With PET-OMat-S (machine-learned potential), we obtain for TiAgAl2 in Fm-3m a formation energy of -0.09 eV per atom. Calculations on Ag₆Cr₂O₈BrCl in P4mm with PBE yield a formation energy of -0.94 eV per atom. Calculations on TaNbC in P2/m with PBE (remark: doubtful: it includes the strain energy of another functional's geometry) yield a formation energy of -0.60 eV per atom. Calculations on ordered MgS₀.₆Se₀.₄ in I-4m2 with PET-OMAD-S (machine-learned potential) yield a formation energy of -1.33 eV per atom. Calculations on TlBiW2O6 in Pmm2 with PBEsol yield a formation energy of -1.50 eV per atom. Calculations on CsLaNb₂O₇ in P4/mmm with PBE (remark: doubtful: it includes the strain energy of another functional's geometry) yield a formation energy of -2.81 eV per atom. With PBEsol, we obtain for a freestanding sheet of HfZrBi₂Br₂ a formation energy of -0.65 eV per atom. With PBE, we obtain for NbTiGa6 in C2/m a formation energy of -0.34 eV per atom. With PBEsol, we obtain for TiSiCSn in P3m1 (remark: doubtful: it includes the strain energy of another functional's geometry) a formation energy of 0.57 eV per atom. Calculations on Sn₂PbSeTe₂ in P3m1 with PBEsol yield a formation energy of -0.37 eV per atom. With PBE, we obtain for In2Ga2Se3Te in P3m1 (remark: doubtful: it includes the strain energy of another functional's geometry) a formation energy of -0.45 eV per atom. Calculations on Sn3Si3C4Ge2 in P3m1 with MACE-MPA-0 (machine-learned potential) (remark: doubtful: it includes the strain energy of another functional's geometry) yield a formation energy of 0.43 eV per atom. With r²SCAN+D3(BJ), we obtain for W₃TaSe₃Te₅ in Pm a formation energy of -0.33 eV per atom. With rev-vdW-DF2, we obtain for AlB₇Sb₈ in Pmm2 a formation energy of 0.91 eV per atom. Calculations on TiMnB₃C in Pbam with PBE yield a formation energy of -0.41 eV per atom. Calculations on MnAl₂B₆ in R-3m with PBEsol yield a formation energy of -0.13 eV per atom. With r2SCAN, we obtain for In₂GaP₂As in Imm2 a formation energy of -0.39 eV per atom. Calculations on CsCoAsO₄ in Pna2₁ with PBE+U yield a formation energy of -1.83 eV per atom. With PBE, we obtain for Zr3Ta2Si3 in P63/mcm a formation energy of -0.78 eV per atom. Calculations on Ru₂PtNiAl₄ in Pm with MACE-MPA-0 (machine-learned potential) (remark: doubtful: it relaxed to a cell whose proportions differ from the given one's by over 8%) yield a formation energy of -0.49 eV per atom. Calculations on TiTaAl4 in Amm2 with PBEsol yield a formation energy of -0.34 eV per atom. Calculations on cubic cadmium telluride with PBEsol+D3(BJ) yield a formation energy of -0.20 eV per atom. Experiment gives it a formation enthalpy of -92 kJ/mol (298 K). With PET-OMat-S (machine-learned potential), we obtain for Hf₇V in P-6m2 a formation energy of 0.10 eV per atom. Calculations on TlBiBr₄ in Cmmm with PET-OMAD-S (machine-learned potential) yield a formation energy of -0.85 eV per atom. Calculations on Sb₂GaP₂As in Cm with PET-OMat-S (machine-learned potential) yield a formation energy of 0.06 eV per atom. With PBE+D3(BJ), we obtain for SnSi3O8 in Fmm2 (remark: doubtful: it includes the strain energy of another functional's geometry) a formation energy of -2.29 eV per atom. Calculations on Fe₅Pd in P-3m1 with PBEsol (remark: doubtful: it includes the strain energy of another functional's geometry) yield a formation energy of 0.16 eV per atom. With LDA, we obtain for Al₃B₃N₅As in Amm2 a formation energy of -0.73 eV per atom. Calculations on WTaSe₄ in P-3m1 with rVV10 yield a formation energy of -0.58 eV per atom. With PBE+U, we obtain for NaLi3Ni4O8 in C2/m a formation energy of -1.47 eV per atom. Calculations on HfTiO4 in P4/mmm with r2SCAN (remark: doubtful: it includes the strain energy of another functional's geometry) yield a formation energy of -3.44 eV per atom. Measurements on HfTiO4 (orthorhombic alpha-PbO2 type, disordered, Pbcn) find a formation enthalpy of -2034 kJ/mol (powder, 298 K, oxide-melt solution calorimetry with tabulated oxide enthalpies). Calculations on SrPbTiSnO₆ in P4/nmm with MACE-MPA-0 (machine-learned potential) yield a formation energy of -2.40 eV per atom.